Calculated properties

Formula, Space group, Case, Theory, Result, experiment
NaMg5As, "P4/nmm, no. 129", -, r2SCAN+rVV10, degree of current spin polarization (negative when minority-spin dominated) 0.0 %; root-mean-square Fermi speed ⟨v_F²⟩^(1/2) 6.10 10⁵ m/s; lowest intraband plasma frequency over all polarization directions 1.72 eV; ρλ product 19.2 10⁻¹⁶ Ω m²; ρλ along the best axis 13.9 10⁻¹⁶ Ω m²; resistivity–mean free path product along the least favorable axis 83.8 10⁻¹⁶ Ω m², -
Ca4SbBr5, "C2/m, no. 12", -, "r2SCAN+rVV10 with independent particles and HSE06's gap, at long wavelengths", static birefringence Δn (IPA) 0.065; static refractive index in the independent-particle approximation 2.03, -
AuCrSe4, "P2/m, no. 10", -, r2SCAN, formation energy from the elements -0.41 eV per atom, -
post-aragonite BaCO3, -, -, r2SCAN, magnetic moment per atom 0.00 μB per atom, -
ThAgPO, "P4/nmm, no. 129", -, r2SCAN, density 9.20 g/cc; energy relative to the most stable decomposition products -13 meV atom⁻¹; crystal binding energy relative to isolated atoms 5.83 eV per atom, -
Li2MgGa, "F-43m, no. 216", -, anisotropic Eliashberg theory in r2SCAN, anisotropic Eliashberg T_c (r2SCAN) 0.1 K, -
Sr2(BH4)I3, "Pm, no. 6", -, r2SCAN, calculated energy band gap 4.22 eV, -
MoO3·H2O, "P1, no. 1", -, r2SCAN+rVV10, atomic volume 10.9 A^3/atom, -
ScN, P63/mmc, -, r2SCAN, atomic volume 11.4 A^3/atom, ScN (Fm-3m): volume 10.94 Å³/atom (diffraction)
K2(HTeO3)2·H2O, P21, no spin, r2SCAN+rVV10, density 3.55 g/cc; crystal binding energy relative to isolated atoms 3.71 eV per atom, -
InSb2S4Cl, "C2/m, no. 12", -, r2SCAN+rVV10, electron density-of-states effective mass 1.00 m_e; effective electron mass m_n* in the direction of lowest mass 0.19 m_e; electron effective mass in the heaviest direction 2.18 m_e; CB to CB+1 separation ΔE at the CBM k-point 0.29 eV; hole DOS mass 2.04 m_e; hole effective mass in the lightest direction 0.94 m_e, -
Nb2O5, "C2, no. 5", -, HSE06, calculated E_g^dir 3.85 eV, "Nb2O5 (orthorhombic, Pbam): band gap 3.5 eV"
MgIn2Cl4, I4/mmm, -, DD-r2SCANH with spin-orbit coupling, calculated energy band gap 4.75 eV, -
NaSrSn2, Cmcm, -, r2SCAN, density 4.58 g/cc; crystal binding energy relative to isolated atoms 2.72 eV per atom; density of states at the Fermi level 0.319 per eV per atom, -
hexagonal tungsten bronze KW3O9, "P6/mmm, no. 191", -, r2SCAN+rVV10, calculated energy band gap 0.00 eV, -
elpasolite-type K2LiFeF6, -, -, r2SCAN+U, highest magnetic moment on any atom 4.08 μB; saturation magnetization 0.00 T; E(lowest non-FM order) − E(FM) -1 meV per magnetic atom, -